First-principles data

Calculations on purple plague (AuAl<sub>2</sub>) with DFT-PBEsol yield an ω<sub>max</sub>(Γ) of the simulation cell of 303.0 cm^-1, an isotropic Poisson ratio (VRH) of 0.343, a polycrystalline longitudinal elastic wave velocity v<sub>l</sub> of 4.677 km s⁻¹, a speed of sound (shear waves, polycrystal) of 2.284 km s⁻¹ and a Debye temperature from elastic constants of 291.4 K. In the lab, AuAl2 (Fm-3m) shows a Debye temperature of 192 K (from 197Au recoil-free fraction, Mössbauer recoil-free fraction).
Calculations on zinc blende ZnO (-4.5% uniaxial strain along [111]) with DFT-PBEsol yield a mean atomic volume of 12 A^3/atom. In the lab, unstrained ZnO (P63mc) shows a volume of 11.90 Å³/atom (293 K, diffraction).
Calculations on Ir<sub>3</sub>Rh (space group P-6m2) with DFT-PBEsol yield an electronic density of states near the Fermi level (within about 0.2 eV) of 1.292 states/eV per atom.
With DFT-PBEsol, we obtain for NbZr<sub>3</sub>N<sub>4</sub> (space group P4/mmm) a D<sub>calc</sub> of 7.650 g/cc, a mean distance to the closest neighbouring atom of 2.232 Å, an a-axis lattice constant of 3.186 Å, a cell length c of 9.037 Å and a ⟨d⟩ from the Nb site to its 6 NNs of 2.250 Å.
Calculations on ordered ZnTe<sub>0.75</sub>Se<sub>0.25</sub> (space group P-43m) with Stillinger-Weber (force field) yield a bulk modulus of 64 GPa.
With PBEsol on HSE06 bands with spin–orbit coupling, we obtain for delafossite AgInO2 (space group R-3m) (-1% biaxial strain in the (0001) plane) a directionally averaged electron mobility at 300 K of 347.5 cm² V⁻¹ s⁻¹, an average electron mobility in the strained plane at 300 K of 301.7 cm² V⁻¹ s⁻¹, a 300 K electron mobility, perpendicular to the plane of strain of 439.1 cm² V⁻¹ s⁻¹, a hole mobility μ<sub>h</sub> at 300 K (averaged over directions) of 21.13 cm² V⁻¹ s⁻¹, an average μ<sub>h</sub> in the strain plane at 300 K of 22.32 cm² V⁻¹ s⁻¹ and a 300 K hole mobility in the direction normal to the strained plane of 18.75 cm² V⁻¹ s⁻¹. In the lab, AgInO2 (delafossite, R-3m) shows an electron mobility of 1.4 cm²/(V s) (film, 3.3e+20 carriers per cm³, 298 K, Hall mobility, n-type, Sn doped).
Calculations on AgNiSn<sub>2</sub> (space group P-3m1) with DFT-PBEsol yield a lowest Γ-point phonon frequency excluding acoustic modes (imaginary reported as negative) of 105.0 cm^-1, a phonon contribution to the basal-plane electrical resistivity at 300 K of 7.186 μΩ-cm, a phonon-limited resistivity along the c axis at 300 K of 17.50 μΩ-cm, an electron-phonon coupling parameter of 0.319 and an electronic mean free path ℓ at 300 K of 12.85 nm.
With DFT-PBEsol, we obtain for Ru<sub>2</sub>RhNi (space group P3m1) a Debye temperature from elastic constants of 480.3 K.
Calculations on B<sub>2</sub>AsSb (space group P-4m2) (+3% biaxial strain in the (100) plane) with DFT-PBEsol yield a bulk modulus of 95 GPa.
With DFT-PBEsol, we obtain for β-MoB2 (space group R-3m) (+0.5% biaxial strain in the (0001) plane) an a-axis lattice constant of 3.015 Å, a cell length c of 20.75 Å, a D<sub>calc</sub> of 7.172 g/cc, a mean distance to the closest neighbouring atom of 1.934 Å, a shortest Mo–neighbor distance in the first coordination shell of 2.209 Å and a distance from Mo to its farthest first-shell neighbor of 2.357 Å. Experimentally, unstrained MoB2 (R-3m) has a = 3.012, c = 20.94 Å (powder XRD). Experimentally, unstrained MoB2 (rhomb, R-3m) has a density of 7.12 g/cm³.
With DFT-PBEsol, we obtain for Hf<sub>2</sub>Au (space group I4/mmm) (+1.6% biaxial strain in the (001) plane) an electronic density of states near the Fermi level (within about 0.2 eV) of 0.396 states/eV per atom, an average Fermi velocity of 4.447 10⁵ m/s, a Drude ħω_p (rms average over x, y and z) of 3.551 eV, a Drude ħω_p (ab-plane component) of 3.691 eV, a c-axis unscreened plasma energy of 3.255 eV and a ⟨ρλ⟩ (orientational average) of 20.75 10⁻¹⁶ Ω m².
With DFT (r2SCAN), we obtain for Li<sub>2</sub>CaGeO<sub>4</sub> (space group I-42m) (+4.5% biaxial strain in the (001) plane, other dimensions held) a strain energy of 29.07 meV per atom and an avg. in-plane stress (+ = tension) of 9.527 GPa.
Calculations on zinc blende InP (+1.5% biaxial strain in the (001) plane) with DFT-PBEsol yield a lowest Γ-point phonon frequency excluding acoustic modes (imaginary reported as negative) of 287.7 cm^-1, an average lattice thermal conductivity at 300 K of 66.88 W/(m·K), a lattice thermal conductivity perpendicular to the c axis at 300 K of 67.57 W/(m·K), a lattice thermal conductivity κ<sub>L</sub> along c at 300 K of 65.50 W/(m·K) and an orientation-averaged phonon thermal conductivity at 300 K for isotopically pure material of 67.57 W/(m·K). Experiment gives unstrained InP (zincblende, F-43m) a thermal conductivity of 70 W/(m K) (298 K) and a thermal conductivity of 0.7 W/(cm K) (300 K).
With SCAN, we obtain for LiF (space group Fm-3m) (+0.5% biaxial strain in the (111) plane) a strain energy of -0.012 meV per atom and an avg. in-plane stress (+ = tension) of 0.935 GPa.
With DFT-PBEsol, we obtain for ordered LaSb<sub>0.5</sub>P<sub>0.5</sub> (space group P4/mmm) a polycrystalline shear modulus in the Voigt-Reuss-Hill approximation of 37.20 GPa, a Young's modulus (Voigt–Reuss–Hill average) of 93.84 GPa, an ω<sub>max</sub>(Γ) of the simulation cell of 169.8 cm^-1, a mixing enthalpy with respect to Fm-3m LaP and Fm-3m LaSb of 92.00 meV per atom, an isotropic Poisson ratio (VRH) of 0.261 and a polycrystalline longitudinal elastic wave velocity v<sub>l</sub> of 4.412 km s⁻¹.
With DFT-PBEsol, we obtain for CaSn2Sb2 (space group P-3m1) a D<sub>calc</sub> of 5.600 g/cc, a mean distance to the closest neighbouring atom of 3.073 Å, an a-axis lattice constant of 5.251 Å, a cell length c of 6.469 Å and a ⟨d⟩ from the Sn site to its 4 NNs of 3.042 Å.
Calculations on ordered Hf<sub>0.25</sub>Zr<sub>0.75</sub>N (space group P-6m2) with DFT-PBEsol yield a bulk modulus of 268 GPa.
With DFT-PBEsol, we obtain for face-centered cubic Ti a ρ(300 K) of 36 μΩ-cm. In experiments on Ti (α, hcp, P63/mmc), the resistivity is 42 μΩ cm (293 K).
Calculations on Cu2ICl (space group P-4m2) with DFT-PBEsol yield a bulk modulus of 53 GPa.
With DFT-PBEsol, we obtain for Ti<sub>2</sub>Mo (space group P-3m1) (on the lattice of W2Mo) a mean distance to the closest neighbouring atom of 2.688 Å and a ⟨d⟩ from the Ti site to its 8 NNs of 2.744 Å.
Calculations on delta-AuSn with DFT-PBE yield an electronic density of states near the Fermi level (within about 0.2 eV) of 0.340 states/eV per atom and an average Fermi velocity of 11.42 10⁵ m/s.
Calculations on Zr<sub>2</sub>VCN<sub>2</sub> (space group I4mm) with PET-OMAD-S (machine-learned potential) (remark: without LO-TO splitting) yield a highest-frequency Γ mode without LO–TO splitting of 670 cm^-1.
Calculations on body-centered cubic W with PET-OMAD-S (machine-learned potential) yield a polycrystalline shear modulus in the Voigt-Reuss-Hill approximation of 118.9 GPa, a Young's modulus (Voigt–Reuss–Hill average) of 314.4 GPa, a c<sub>11</sub> of 439.1 GPa, a c<sub>12</sub> of 222.5 GPa, a c<sub>44</sub> of 126.5 GPa and an isotropic Poisson ratio (VRH) of 0.322. Experimentally, it has a shear modulus of 160.6 GPa (293 K), a Young's modulus of 400 GPa (bulk), a C11 of 501 GPa (cubic, single crystal, 293 K), a C12 of 198 GPa (bcc), a C44 of 151.4 GPa (cubic, single crystal, 293 K) and a Poisson's ratio of 0.27 (polycrystal, 298 K).
Calculations on C54-TiSi<sub>2</sub> (-1% biaxial strain in the (001) plane) with DFT (r2SCAN) yield an electronic density of states near the Fermi level (within about 0.2 eV) of 0.341 states/eV per atom, a Drude ħω_p (rms average over x, y and z) of 5.368 eV, a ⟨ρλ⟩ (orientational average) of 12.02 10⁻¹⁶ Ω m², a strain energy of 3.159 meV per atom and an avg. in-plane stress (+ = tension) of -3.683 GPa. In experiments on unstrained TiSi2 (Fddd), the plasma energy is 4.2 eV (Drude fit to optical constants).